crystal	space group	system	method	remark	theoretical band-gap energy [eV]	experimental value
germanium(IV) fluoride	C2/c	+1% biaxial strain parallel to (010)	DD-r2SCANH	-	13.2	-
C13H10N4S5	C2	under 0.5 GPa	r2SCAN+D3(BJ)	-	0.6	-
Zr6Co4AgAu intermetallic	I4/mmm	uniaxially strained by -0.5% along [001]	DFT-HSE06	-	0.0	-
GeBi4S7	Cm	-	DFT-HSE06	-	1.3	-
silicon ditelluride	Pa-3	-	DFT-HSE06	-	0.0	-
Si5Ge3Sn2	Cm	uniaxially strained by -0.75% along [001]	HSE06@PBE	-	0.6	-
MnNbZn6 intermetallic	P4/mmm	-	DFT-HSE06	-	0.0	-
Ti5Au intermetallic	C2/m	-	DFT-r2SCAN	-	0.0	-
V4TiC5 (vanadium titanium carbide)	R-3m	under 3 GPa	DFT-HSE06	-	0.0	-
BaMn2F6 (barium manganese fluoride)	P-31m	ferromagnetic alignment	GW (G0W0@r2SCAN)	-	5.8	-
Ba2IrO4 (barium iridium oxide)	I4/mmm	-0.8% biaxial strain parallel to (100)	DFT (LDA)	-	0.0	Ba2IrO4 (I4/mmm): band gap = 0.11 eV (film, 295 K, optical absorption edge)
SnPTe3	Pm	Pm order with 50% unlike pairs	WC	-	0.0	-
carbon ditelluride	Pbcn	under 1 GPa	HSE06+D3	-	1.0	-
Ba3Sc2Cu2O5S2	I4/mmm	+1% biaxial strain in the (110) plane	DFT-HSE06	-	3.0	unstrained Ba3Sc2Cu2O5S2 (I4/mmm): band gap = 3.27 eV (powder, diffuse reflectance)
Al4N3P	Amm2	-	WC	-	0.0	-
zincblende SiGe	-	uniaxially strained by +2% along [001]	DFT-HSE06	-	1.0	Si0.5Ge0.5 (alloy, amorphous): optical gap = 1.45 eV (film, hydrogenated a-Si,Ge:H, about 50 at.% Ge, glow discharge, Tauc plot)
Ag2Sr2PSb	P-6m2	-	DFT-HSE06	doubtful	0.3	-
WMnFeGa	F-43m	-	AM05	-	0.0	-
carborundum	I-4	-	MS2	-	1.3	SiC (4H, P63mc): band gap = 3.23 eV (approximate)
SrMg2O3 (strontium magnesium oxide)	Immm	-	mBJ	-	5.4	-
Cs2SnPbSe6	P1	-	MN15	-	2.5	-
BaGe3O4	P-62c	-	DFT-HSE06	-	3.1	-
AgNaIn2Te4 (silver sodium indium telluride)	I-42m	-	M06-HF	-	5.8	-
MnRuGe (manganese ruthenium germanide)	P63/mmc	-	HISS	-	0.0	-